Computed values

Formula, Space group, Case, observed, Theory, Remark, Result
Ba3S2Se, "P-3m1, #164", on the lattice of Pb3S2Se, -, DFT-HSE06, -, calculated band gap 2.50 eV
MgScB4, Pmma, 2 + 2 superlattice, -, DFT-PBEsol, -, bulk modulus 176 GPa
KSc2NbO6 (potassium scandium niobium oxide), "R3, #146", -, -, DD-RSH-CAM, -, calculated smallest direct gap 6.524 eV
CsIO3, Pmn21, -, -, DFT-PBEsol, without LO-TO splitting, highest zone-center phonon 766 cm-1
In2GaN3 (indium gallium nitride), "P3m1, #156", -, -, DFT-r2SCAN, without LO-TO splitting, highest zone-center phonon 672 cm-1
Ca2MgO3 (calcium magnesium oxide), "P-3m1, #164", -, -, DFT-r2SCAN, -, static dielectric constant 13.7
RuCuBi2O6, R3, at 2 GPa, -, HISS, not the ground state, largest spin moment on one atom 1.782 μB
Cs4Bi3SbN4, Cm, -, -, PET-OMAD-S (machine-learned potential), -, shear modulus (Hill average) 6.27 GPa; Young's modulus (Hill average) 15.28 GPa; highest zone-centre vibration of the computed cell 2071 cm⁻¹; energy of mixing from CsBiN and CsSbN in the C2/m structure -0.332 meV/atom; Poisson's ratio (Hill average) 0.218; longitudinal speed of sound in a polycrystal 1.874 km/s
monoclinic Bi2O3, -, "+1.6% biaxial strain in the (001) plane, other dimensions held", -, DFT-r2SCAN, -, mean distance to the nearest neighbour 2.146 Å; shortest distance from Bi to its first shell of neighbours 2.120 Å; longest distance from Bi to its first shell of neighbours 2.855 Å
anatase HfO2, "I4_1/amd, #141", at 6 GPa, HfO2 (phase not stated) at ambient pressure: smallest direct gap 5.9 eV, DFT-r2SCAN, -, calculated smallest direct gap 5.353 eV
Ca2SnSe3, P-3m1, -, -, DFT-PBEsol, doubtful, static dielectric constant 24.6
Rb2YScS4 (rubidium yttrium scandium sulfide), "P2/m, #10", -, -, DFT-PBEsol, -, formation energy -1.85 eV/atom
Ga2AlBN4, P-42m, -, -, PBEsol+D3, -, elastic constant C13 182.7 GPa; elastic constant C33 344.6 GPa; elastic constant C44 182.3 GPa; Poisson's ratio (Hill average) 0.260; Vickers hardness (empirical estimate) 20.62 GPa; longitudinal speed of sound in a polycrystal 9.195 km/s
intermetallic CuIn5, "P4/mmm, #123", on the lattice of AuIn5, -, DFT-r2SCAN, -, density of states within about 0.2 eV of the Fermi level 0.422 states/eV per atom
ordered Si0.75Ge0.25S, "Cm, #8", -, -, vdW-DF3-opt2, -, formation energy -0.45 eV/atom
wurtz-stannite Cu2MgSe4Si, -, -, "volume 21.98 Å³/atom (293 K, diffraction)", DFT (LDA), -, volume 21.3 Å³/atom
ordered Mg0.75Zn0.25Se, "R-3m, #166", -, -, PET-OMat-S (machine-learned potential), -, formation energy -1.02 eV/atom
ordered In0.6Ga0.4P0.4Sb0.6, "C2, #5", -1.6% biaxial strain in the (010) plane, -, MACE-MPA-0 (machine-learned potential), without LO-TO splitting, highest zone-center phonon 327 cm-1
LiInS, Cmcm, -, -, DFT-r2SCAN, -, volume 22.6 Å³/atom
intermetallic La2ScGa2, "Immm, #71", -, -, DFT-HSE06, -, density of states within about 0.2 eV of the Fermi level 0.713 states/eV per atom
BaCdCl2O2Pb, "Cm, #8", -, -, SCAN+rVV10, -, electron effective mass 0.88 m_e
B2AsN, P-4m2, +0.5% biaxial strain in the (001) plane, -, DFT-HSE06, -, calculated band gap 0.67 eV
Al3GaSb3P, R3m, -, -, DFT-r2SCAN, -, electron effective mass 0.15 m_e
ordered RbAl0.25Ga0.75Si0.5Ge0.5, "Imm2, #44", +0.8% uniaxial strain along [001], -, DFT-r2SCAN, -, calculated band gap 0.30 eV
C2F4, P21/c, at 1 GPa, -, HSE06+D3, -, volume 11.8 Å³/atom
Sr2PtH4, I4/mmm, -, -, optB88-vdW, -, bulk modulus 46 GPa
Sr2GaPO6, I4/m, on the lattice of Sr2GaSbO6, -, DFT-HSE06, -, calculated smallest direct gap 1.766 eV
CoAu5, Cmmm, -, -, vdW-DF2, not the ground state, formation energy 0.12 eV/atom
Br2CsI, "P6_3/mmc, #194", -, -, BEEF-vdW, doubtful: it relaxed to a cell whose proportions differ from the given one's by over 8%; without LO-TO splitting, highest zone-center phonon 189 cm-1
ZnTe, F-43m, -, "thermal conductivity 0.18 W/(cm K), or 18 W/(m K) (cubic, 300 K)", DFT-PBEsol, -, mean lattice thermal conductivity at 300 K 22.41 W/(m K); mean lattice thermal conductivity at 300 K with a single isotope of each element 23.71 W/(m K)
RbLiZnO2, P3m1, -, -, DFT-r2SCAN, -, volume 13.5 Å³/atom
LiLuZn, P-62m, -, -, AM05, doubtful: it includes the strain energy of another functional's geometry, formation energy -0.12 eV/atom